Computed values

| Crystal | Space group | System | Theory | Remark | Result | observed |
|---|---|---|---|---|---|---|
| Rh₂ZnMgN₂ | P4/mmm | - | PBEsol | - | cell volume per atom 12 Å^3/atom | - |
| MgCdSeTe | R3m | at 1 GPa | PBEsol on HSE06 bands + spin-orbit coupling | doubtful | orientation-averaged electron mobility at 300 K 472.1 cm²/Vs; electron mobility in the ab plane at 300 K 464.2 cm²/Vs | - |
| FeRh₂Hf | P4/mmm | - | PBEsol | not the ground state; without LO-TO splitting | highest Γ-point phonon frequency 227 cm^-1 | - |
| WRu5 | P-62m | - | HSE06 | - | C33 740.1 GPa; C44 212.8 GPa; ν (Hill average) 0.245; isotropic aggregate V_P 6.810 km s⁻¹; polycrystalline shear wave velocity 3.955 km s⁻¹; Debye temperature derived from elastic moduli 547.1 K | - |
| NbTiSb | I4/mmm | - | PET-MAD-S 1.6 (machine-learned potential) | - | cell volume per atom 19 Å^3/atom | - |
| Cd₂Mg₄TeSe₅ | P1 | - | r2SCAN | - | conduction-band effective mass 0.19 m₀ | - |
| Sc₂Mg₂S₂Se₃ | P3̄m1 | - | PET-OMat-S+D3(BJ) (machine-learned potential) | - | lowest optical-branch frequency at the BZ center (negative for an imaginary mode) -27.59 cm^-1 | - |
| IrCrTa₂ | P4/mmm | at 4 gigapascals | r2SCAN | - | calculated energy gap 0.0 eV | - |
| InTiSc₂O | P4/mmm | lattice fixed to that of Sc₂TiAlO | r2SCAN | - | magnetic moment per atom 0.2 μB per atom | - |
| IrLaAs | I4₁md | +2% (100) biaxial strain | MN15-L | - | calculated energy gap 0.0 eV | unstrained IrLaAs (I41md): band gap 0 eV (a metal, no gap) |
| Ga₃Ba₂Si | P6̄m2 | - | PET-OMAD-S (machine-learned potential) | - | lowest optical-branch frequency at the BZ center (negative for an imaginary mode) 27.97 cm^-1 | - |
| Co4Ga3Ge | P4/mmm | +1% uniaxial strain along [110] | HSE12s | - | D(E) averaged from about 0.2 eV below to about 0.2 eV above E_F 0.351 states/eV per atom; spin polarization near the Fermi level -41.17 %; maximum local spin moment 2.004 μB; E_strained − E_unstrained -0.286 meV/atom; uniaxial tensile stress (negative in compression) 0.029 GPa | - |
| MnNi | R3̄m | - | PBEsol | - | cell volume per atom 10 Å^3/atom | MnNi (P4/mmm): volume 11.89 Å³/atom (diffraction) |
| Hf₅GeN₈ | R3̄m | - | LDA | doubtful: it includes the strain energy of another functional's geometry | formation energy referenced to the Fd3̄m phases of Ge₃N₄ and Hf₃N₄ 105.6 meV/atom | - |
| SnCa₃Sr₃S₈ | R3̄m | -3% axial strain in the [112̄0] direction | PET-OMAD-S (machine-learned potential) | - | E_strained − E_unstrained 4.975 meV/atom; uniaxial tensile stress (negative in compression) -2.078 GPa | - |
| AlZnBO₄ | I4̄ | -1.6% (001) biaxial strain | vdW-DF-cx | - | cell volume per atom 10 Å^3/atom | - |